Computed values

| crystal | space group | system | method | remark | result | experiment |
|---|---|---|---|---|---|---|
| Mg2CdZnO4 | P3m1 | (11-20) face, slab thickness = 5.0 Å | MACE-MPA-0 (machine-learned potential) | - | specific surface energy 1.01 J/m2 | - |
| PbLa2O4 | Cmcm | - | r2SCAN meta-GGA | - | formation energy -2.84 eV per atom | - |
| YCl | R-3m | 2D sheet, 2L | LDA (VWN) | - | electronic density of states near the Fermi level (within about 0.2 eV) 1.558 states/eV per atom | - |
| Ba2CaB2O6 | C2/m | (100) face, slab thickness = 4.2 Å | SevenNet-l3i5 (machine-learned potential) | - | specific surface energy 0.81 J/m2 | - |
| Nb2W2Se5Te3 | P3m1 | I substituting for Te (site 1 of 3), 1 in 9 | PBE+D3(BJ) | - | unit-cell edge length a 3.427 Å; unit cell dimension c 25.94 Å; average distance from the dopant site to its 3 nearest neighbors 2.763 Å; ΔV/V (per-atom volumes) -0.326 % | - |
| Al3GaO6 | R3 | - | DFT (PBEsol) | - | volume per atom 8.8 A^3/atom | - |
| NbVAsP | Imm2 | (100) surface, 5.0 Å film | DFT (PBE) | - | avg. NN distance r_NN 2.460 Å; height difference between the highest and lowest nuclei in the film 3.936 Å; minimum interatomic distance 2.202 Å | - |
| RuNi | R-3m | (11-20) surface, 5.2 Å film | r2SCAN meta-GGA | - | calculated band gap 0.00 eV | - |
| PbSn4Te5 | I4/mmm | (110) face, slab thickness = 12.9 Å | DFT (PBE) | - | calculated band gap 0.59 eV | - |
| IrTe2 | C2/m | - | PET-OMat-S (machine-learned potential) | - | volume per atom 24.7 A^3/atom | IrTe2 (C2): volume = 23.77 Å³/atom (100 K, diffraction) |
| YInSc3AlN6 | Cm | - | DFT (PBEsol) | - | volume per atom 11.6 A^3/atom | - |
| Ti2N2O | Cmc21 | (010) surface, 12.0 Å film | DFT-LDA | - | conduction band minimum below the vacuum level 2.87 eV | - |
| Ba2GeSe2TeS | Pm | - | DFT (PBEsol) | doubtful | electron effective mass m* 0.36 m0 | - |
| Na8Tl2Cl7FBr2 | Pm | - | PET-MAD-S 1.6 (machine-learned potential) | - | formation energy -1.94 eV per atom | - |
| oP10-FeB4 | - | - | DFT (PBE) | - | volume per atom 7.2 A^3/atom | volume = 7.28 Å³/atom (diffraction) |
| Ge2STe | Pm | neutral missing S atom (v_S), 32-atom supercell | DFT (PBEsol) | - | average outward displacement of the defect's nearest neighbors -0.847 Å; maximum host-atom displacement Δr_max 2.523 Å | - |